Computed values

AgC12 (P6/mmm) by GFN1-xTB (tight binding) => DOS near E_F (about ±0.4 eV) 0.187 states/eV per atom
RuCo4Si10 (I4/mmm) by GGA-PBEsol => DOS near E_F (about ±0.4 eV) 0.400 states/eV per atom
Zr₅Hf₃N₈ (P3m1, no. 156) by r²SCAN => DOS near E_F (about ±0.4 eV) 0.246 states/eV per atom
GaCuCd₄O₆ (P2/m, no. 10) by GGA-PBEsol => DOS near E_F (about ±0.4 eV) 0.140 states/eV per atom
MoVSn2Se8 (P2/m), at 6 GPa by rev-vdW-DF2 => DOS near E_F (about ±0.4 eV) 0.544 states/eV per atom
TiWO₄ (P2₁/c, no. 14), under uniaxial strain of -1% in the [100] direction by GGA-PBE => DOS near E_F (about ±0.4 eV) 0.556 states/eV per atom, strain-induced change in total energy 0.998 meV per atom, axial stress under uniaxial loading (tensile positive) -2.189 GPa
Ni₃B (Pnma, no. 62) by r²SCAN => DOS near E_F (about ±0.4 eV) 0.852 states/eV per atom
V₃HfO₈ (Immm, no. 71), P = 3 GPa by optB88-vdW => DOS near E_F (about ±0.4 eV) 0.470 states/eV per atom, spin polarization ratio near the Fermi energy 94.61 %, max. atomic spin moment m_s 1.055 Bohr magnetons
NbTaC₂ (P6̄, no. 174), (0001) in-plane biaxial strain of +2.4% by vdW-DF-cx => DOS near E_F (about ±0.4 eV) 0.557 states/eV per atom
polarite (PdBi) by GGA-PBEsol => DOS near E_F (about ±0.4 eV) 0.451 states/eV per atom
BiMn (P6₃/mmc, no. 194), moments aligned ferromagnetically by GGA-PBEsol => DOS near E_F (about ±0.4 eV) 0.536 states/eV per atom, spin polarization ratio near the Fermi energy -9.05 %, max. atomic spin moment m_s 3.409 Bohr magnetons; vs measured: BiMn (P63/mmc): ordered moment 3.5 μB (single crystal, for Mn, 300 K, single-crystal neutron diffraction)
Pt8GeSi7 (Pm), -3% uniaxial strain along [001] by GGA-PBE => DOS near E_F (about ±0.4 eV) 0.254 states/eV per atom
VTi₂HfSe₈ (P2, no. 3) by GGA-PBE => DOS near E_F (about ±0.4 eV) 0.417 states/eV per atom, spin polarization ratio near the Fermi energy 59.69 %, max. atomic spin moment m_s 1.174 Bohr magnetons
Hf3CN2 (P21/m) by GGA-PBEsol => DOS near E_F (about ±0.4 eV) 0.252 states/eV per atom
Co9S8 (Fm-3m), +0.75% biaxial strain in the (001) plane by GGA-PBE => DOS near E_F (about ±0.4 eV) 0.467 states/eV per atom, strain-induced change in total energy 1.057 meV per atom, average in-plane stress (σ_xx + σ_yy)/2 (tensile > 0) 1.761 GPa
In₆Ag₄Rb (P6̄m2, no. 187), P = 8 GPa by r²SCAN => DOS near E_F (about ±0.4 eV) 0.283 states/eV per atom